First-principles data

With GGA-PBEsol, we obtain for BaSrTe2 (No. 123) (at a pressure of 1 GPa) a computed VBM–CBM gap of 1.41 eV.

Calculations on lead fluoride (No. 136) with RS-DDH yield a computed VBM–CBM gap of 6.06 eV. As measured, PbF2 (phase not stated) has a band gap of 5.8 eV (300 K).

With vdW-DF2, we obtain for VPt (P4/mmm) (+4.5% biaxial strain in the (100) plane, other dimensions held) a computed VBM–CBM gap of 0.00 eV.

With r²SCAN, we obtain for CaAg2Ge2 (No. 139) a computed VBM–CBM gap of 0.00 eV.

With HSE, we obtain for copper selenophosphate (No. 215) ((001) biaxial strain, ε = +1%) (remark: doubtful) a computed VBM–CBM gap of 0.31 eV. Measurements on unstrained Cu3PSe4 (Pmn21) find a band gap of 1.35 eV (optical band gap).

With HSE, we obtain for Ag4Pt2InAl (No. 187) a computed VBM–CBM gap of 0.00 eV.

With vdW-DF-cx, we obtain for CdHg4SeTe4 (No. 160) ((11-20) biaxial strain, ε = +3%) a computed VBM–CBM gap of 0.00 eV.

With MS2, we obtain for BaAuSi2P3 (No. 11) a computed VBM–CBM gap of 1.15 eV.

Calculations on face-centered cubic silver ((110) biaxial strain, ε = +0.75%) with GGA-PBEsol yield a computed VBM–CBM gap of 0.00 eV. Measurements on unstrained Ag (Fm-3m) find a band gap of 0 eV (a metal, no gap).

With B3PW91, we obtain for Sc2InN3 (No. 71) (at a pressure of 15 GPa) a computed VBM–CBM gap of 2.54 eV.

With revM11, we obtain for cooperite (platinum(II) sulfide) ([001], [100] shear strain component = +0.75%) a computed VBM–CBM gap of 6.63 eV. Measurements on PtS (tetragonal, B17, P42/mmc) find a band gap of 0.64 eV (polycrystal, thermal gap, p-type).

Calculations on Cd2ZnTe3 (P3m1) (-0.5% biaxial strain in the (0001) plane) with B3LYP yield a computed VBM–CBM gap of 1.74 eV.

Calculations on BeZnSi2Sb4 (No. 82) with HSE yield a computed VBM–CBM gap of 1.09 eV.

With HSE, we obtain for MgTiPt6 (No. 123) a computed VBM–CBM gap of 0.00 eV.

Calculations on AuAlSSe (No. 24) with r2SCAN+D3(BJ)-ATM+SOC yield a computed VBM–CBM gap of 1.20 eV.

With HSE, we obtain for CMo2 (No. 164) a computed VBM–CBM gap of 0.00 eV. In the lab, MoC0.5 (alloy, β, hexagonal, P63/mmc) shows a band gap of 0 eV (a metal, no gap).

With HSE, we obtain for TaRuCo (No. 194) (at a pressure of 6 GPa) a computed VBM–CBM gap of 0.00 eV.

Calculations on rock-salt MgSe (Fm-3m) (-2% biaxial strain in the (001) plane) with GW (G₀W₀@LDA) yield a computed VBM–CBM gap of 2.67 eV. Experiment gives unstrained MgSe (zincblende, F-43m) a band gap of 4.0 eV.

With r²SCAN, we obtain for BaAu2O4 (No. 88) (-1.2% axial strain in the [001] direction) a computed VBM–CBM gap of 1.91 eV.

With LDA, we obtain for LiAgAl2 (No. 123) a computed VBM–CBM gap of 0.00 eV.

With HSE03+SOC, we obtain for Sn3SiO8 (No. 12) a computed VBM–CBM gap of 3.00 eV.

Calculations on CaCuPtSi2 (I-4m2) (+1.2% biaxial strain in the (001) plane) with HSE yield a computed VBM–CBM gap of 0.00 eV.

Calculations on Cs3AuCl2 (No. 139) with HSE yield a computed VBM–CBM gap of 3.23 eV.

Calculations on CoC2N2S2 (No. 2) with rVV10 yield a computed VBM–CBM gap of 0.37 eV. In the lab, CoC2N2S2 (C2/m) shows a band gap of 3.2 eV (powder, diffuse reflectance).